DFT results

r2SCAN meta-GGA predicts that Fe₃Pt (P6₃/mmc, hexagonal) has a net magnetic moment of 2.3 μB/atom. In the lab, Fe0.75Pt0.25 (Pm-3m) shows a saturation moment per atom of 2.15 μB.

r²SCAN+D3(BJ) predicts that K2Au4AsPSe8 (P222) has a hole mass (harmonic mean over directions) of 0.592 m_e.